MACE-MPA-0 (machine-learned potential) predicts that CuSnZr [Pnma] has a cell volume per atom of 19.1 Å3/atom.
PET-MAD-S 1.6 (machine-learned potential) gives K2LaO6At [Fm-3m] a cell volume per atom of 16.5 Å3/atom.
EAM (force field) gives Ag3Pd5 [Amm2] a cell volume per atom of 15.5 Å3/atom.
PET-OMAD-S (machine-learned potential) predicts that As2S3Sc6Se [C2] has a cell volume per atom of 18.4 Å3/atom.
r²SCAN gives Fr2MgSe2 [Ibam] a cell volume per atom of 39.2 Å3/atom.
GGA-PBEsol predicts that CaSSe3Sr [Aem2] has a cell volume per atom of 24.3 Å3/atom.
MACE-MPA-0 (machine-learned potential) gives Al5NbNi2 [I4/mmm] a cell volume per atom of 13.8 Å3/atom.
PET-OMat-S (machine-learned potential) predicts that Ca2IrZn6 [P-3m1] has a cell volume per atom of 18.5 Å3/atom.
Experiment gives Mg2Si (Fm-3m) a volume of 21.34 Å³/atom (diffraction). LDA predicts that antifluorite Mg2Si has a cell volume per atom of 20.4 Å3/atom.
In the lab, CrN (Fm-3m) shows a volume of 8.92 Å³/atom (diffraction). r²SCAN gives CrN [I4/m] a cell volume per atom of 11.0 Å3/atom.
r²SCAN+SOC predicts that Pd7CuAu [Cm] has a cell volume per atom of 14.8 Å3/atom.
SevenNet-l3i5+D3(BJ) (machine-learned potential) predicts that Br6LiRb2Rh [P-3m1] has a cell volume per atom of 28.9 Å3/atom.
r²SCAN+rVV10 predicts that RhPCl2 [P3m1] has a cell volume per atom of 19.7 Å3/atom.
r²SCAN gives HfSi2Ti2 [P4/mbm] a cell volume per atom of 16.0 Å3/atom.
GGA-PBEsol gives CoCr [Pmma] a cell volume per atom of 10.5 Å3/atom.
In experiments on BaCu2O2 (I41/amd), the volume is 16.48 Å³/atom (diffraction). SevenNet-0 (machine-learned potential) predicts that BaCu2O2 [I4_1/amd] has a cell volume per atom of 17.0 Å3/atom.
MACE-MPA-0 (machine-learned potential) predicts that BaCu2InS4 [I-42m] has a cell volume per atom of 23.2 Å3/atom.
HSE06 gives AsB2P [Pmc2_1] a cell volume per atom of 12.5 Å3/atom.
r²SCAN predicts that Ag2PdSn [P-6m2] has a cell volume per atom of 18.9 Å3/atom.
Measurements on IrTi3 (Pm-3n) find a volume of 15.71 Å³/atom (diffraction). PET-OMAD-S (machine-learned potential) gives IrTi3 [Fm-3m] a cell volume per atom of 15.0 Å3/atom.
SevenNet-0 (machine-learned potential) predicts that BCGa2La6 [Cm] has a cell volume per atom of 28.2 Å3/atom.
r²SCAN+D3(BJ) gives Se2Te2TiZr [Pm] a cell volume per atom of 26.5 Å3/atom.
r²SCAN predicts that HgZn2S3 [P3m1] has a cell volume per atom of 21.5 Å3/atom.
r²SCAN gives Ag4AlGa3Te12Zn4 [P1] a cell volume per atom of 30.0 Å3/atom.
r²SCAN predicts that Ag4Al4CdIn3Sc4 [Immm] has a cell volume per atom of 19.3 Å3/atom.
rev-vdW-DF2 predicts that AsP2S6 [P-31m] has a cell volume per atom of 19.1 Å3/atom.
PET-OMat-S (machine-learned potential) predicts that AgCo2Sn4 [R-3m] has a cell volume per atom of 20.2 Å3/atom.
r²SCAN gives Cu3IrNbRu3 [P3m1] a cell volume per atom of 13.6 Å3/atom.
PET-OMat-S (machine-learned potential) predicts that Hf4RhPd [Cmmm] has a cell volume per atom of 19.1 Å3/atom.
GGA-PBEsol gives SrWO4 [P2/c] a cell volume per atom of 13.7 Å3/atom.
PET-OMat-S (machine-learned potential) gives CoMn3Si2V2 [R3m] a cell volume per atom of 11.2 Å3/atom.
r²SCAN predicts that Hf3MnN [Cmcm] has a cell volume per atom of 15.5 Å3/atom.